Simulation summary

Q: What does rVV10 give for AlB₂N₃ (space group R32)?
A: The V/N is 10.5 A^3/atom.

Task: estimate the AM05 result for GeSi₉ (space group R3m) (remark: doubtful: it includes the strain energy of another functional's geometry).
Answer: formation energy from the elements 0.01 eV/atom

Q: What does PBE0@PBE give for Sn₃GeSi₂N₈ (space group Pm) (+2% (001) biaxial strain)?
A: The calculated bandgap energy is 2.91 eV.

Q: What does PBE+U give for FeCrAsO₅ (space group C2/c)?
A: The maximum site-projected spin moment is 3.760 μB.

Q: What does DFT (r2SCAN) give for MgZnSi₂O₆ (space group R3)?
A: The hole effective mass (harmonic mean over directions) is 2.250 m_0.

In experiments on LiInO2 (I41/amd), the optical gap is 4.0 eV (from a Tauc plot, at an unstated temperature, by diffuse reflectance, on a powder).
Task: estimate the HSE06@PBE result for LiInO₂ (lithium indium oxide) (space group I4₁/amd).
Answer: calculated bandgap energy 3.06 eV

Q: What does GFN1-xTB (tight binding) give for Al2PAs (space group R3m) (+1.5% biaxial strain in the (0001) plane)?
A: The E(ε) − E(0) is 4.214 meV per atom and the average in-plane stress (tensile positive) is 2.046 GPa.

Q: What does DFT (PBE) give for SnSi₄Ge₅ (space group I4̄m2)?
A: The hole effective mass (harmonic mean over directions) is 0.100 m_0.

Q: What does PET-MAD-S 1.6 (machine-learned potential) give for GeBiGaSe₄ (space group I4̄m2)?
A: The V/N is 24.7 A^3/atom.

Q: What does DFT (r2SCAN) give for RhCo (space group P3m1) (remark: not the ground state)?
A: The electronic DOS in a window of about ±0.2 eV centered on the Fermi energy is 1.071 states/eV per atom, the mean Fermi velocity ⟨vF⟩ is 3.358 10⁵ m/s, the spin polarization near EF is -27.07 % and the maximum site-projected spin moment is 2.081 μB.

Task: estimate the DFT (PBEsol) result for Rb₂Ca₂Cl₅Br (space group Cmmm).
Answer: V/N 31.1 A^3/atom

Experimentally, Sb2O3 (Pccn) has a band gap of 3.32 eV (powder, UV-Vis diffuse reflectance).
Q: What does HSE06@PBE give for valentinite (antimony trioxide)?
A: The calculated direct band gap is 2.800 eV.